r²SCAN0 run on triclinic CH7Ga3O [P-1], (010)-plane biaxial strain: -3.6%, cell clamped out of plane finished: computed bandgap energy = 4.4 eV
DFT-PBEsol run on tetragonal Y2Co5P2 [P4/mmm], (001) in-plane biaxial strain of -1.5% finished: magnetization M = 0.0 μB/atom
DFT (LDA) run on CoZn6Pd [P4/mmm], at 10 GPa finished: average DOS within approximately ±0.2 eV of the Fermi level = 0.477 states/eV per atom
WC run on tetragonal AlGaS2Te [P4_3] (remark: doubtful: it includes the strain energy of another functional's geometry) finished: energy relative to the ordered Pmm2 structure = 0.284 meV/atom
DFT (LDA) run on SnSSe [Pccm] finished: volume per atom = 29 A^3/atom
hybrid DFT (HSE06) run on Sn3Pb3S2Te4 [Pm], +1% uniaxial strain along [100] finished: computed bandgap energy = 0.3 eV
DFT (LDA) run on cubic HfFe2 [Fd-3m], parallel spin alignment finished: volume per atom = 13 A^3/atom
optB88-vdW run on Sn3Se4Te2 [P3m1], on the lattice of Mo3Se4Te2 finished: average DOS within approximately ±0.2 eV of the Fermi level = 0.571 states/eV per atom
HSE06+D3 run on trigonal Hf2ZrSn2Se10 [P-3m1] finished: computed bandgap energy = 1.1 eV
hybrid DFT (HSE06) run on orthorhombic Ca2BiInS5 [Cmc2_1], at 4 GPa finished: computed bandgap energy = 2.4 eV
r²SCAN+D3(BJ) run on rhombohedral LuYAsSb [R3m] finished: volume per atom = 26 A^3/atom
BLYP run on tetragonal HfNi4S4 [I-42m] (remark: doubtful: it includes the strain energy of another functional's geometry) finished: formation energy from the elements = -0.5 eV atom⁻¹
SevenNet-l3i5 (machine-learned potential) run on YNi4B [P6/mmm], -0.5% biaxial strain in the (0001) plane finished: volume per atom = 12 A^3/atom
DFT-PBEsol run on trigonal Y3NiCd2 [P-3m1] finished: average DOS within approximately ±0.2 eV of the Fermi level = 0.656 states/eV per atom
EAM (force field) run on monoclinic FePd8Cu2 [C2/m] finished: minimum optical phonon frequency ω_min at the Γ point (imaginary modes negative) = 87.52 cm-1
DFT (r2SCAN) run on tetragonal CaRhCoP2 [I-4m2], at 8 GPa finished: magnetization M = 0.2 μB/atom
PET-OMat-S (machine-learned potential) run on tetragonal NbAs [I4_1md], uniaxial strain ε = -0.75% along [110] finished: volume per atom = 18 A^3/atom; vs observed: unstrained NbAs (I41md): volume = 17.39 Å³/atom (diffraction)
DFT-PBEsol run on orthorhombic KAsHf2O6 [Amm2], at 6 GPa finished: CBM effective mass = 1.10 m_0
hybrid DFT (HSE06) run on tetragonal La5Cd2Sn [I4/mcm], fixed La5Zn2Sn cell finished: average DOS within approximately ±0.4 eV of the Fermi level = 0.939 states/eV per atom
DFT (r2SCAN) run on monoclinic AgCu2Ga5 [Cm] finished: volume per atom = 16 A^3/atom
WC run on ZrTi3O8 [Pm], +2.4% uniaxial strain along [010], other dimensions held finished: hole effective mass (harmonic mean over directions) = 1.480 m_0
WC run on B4BiAsSb2 [Amm2] finished: computed bandgap energy = 0.4 eV
HSE06+D3 run on In2Ga4Te5Se [Cm], +3% biaxial strain in the (010) plane finished: largest Se–ligand distance in the first coordination shell = 2.667 Å, strain along the (010) plane normal = -0.824 %
r²SCAN+SOC run on orthorhombic BaNiGa2 [Cmcm] finished: average DOS within approximately ±0.2 eV of the Fermi level = 0.565 states/eV per atom
DFT-PBEsol run on trigonal B3Sb2As [P3m1] finished: computed bandgap energy = 0.6 eV
hybrid DFT (HSE06) run on triclinic Ag3AuZn2O8 [P-1], fixed Ag3AuCd2O8 cell finished: computed bandgap energy = 2.2 eV
DFT (r2SCAN) run on Zn2Si2SbPAs2 [C2] finished: hole effective mass (harmonic mean over directions) = 0.185 m_0
r²SCAN+D3(BJ)-ATM run on monoclinic C18H10Br2O2S2 [P2_1/c] finished: formation energy from the elements = -0.1 eV atom⁻¹
OFR2 run on alpha-Ta2C [P-3m1] finished: average DOS within approximately ±0.2 eV of the Fermi level = 0.236 states/eV per atom, average vF = 4.617 10⁵ m/s
PBEsol+DMFT run on tetragonal PtCo3Ag3Cu [P-4m2] finished: maximum PM-phase persistent d-shell moment = 1.712 Bohr magnetons, largest instantaneous d-electron local moment = 1.890 Bohr magnetons
HSEsol run on tetragonal Al3N2As [I-4m2], (001) in-plane biaxial strain of +0.75% finished: computed bandgap energy = 0.3 eV
HSE06+D3(BJ) run on SbB2NAs2 [Imm2], at 1 GPa finished: average DOS within approximately ±0.2 eV of the Fermi level = 0.163 states/eV per atom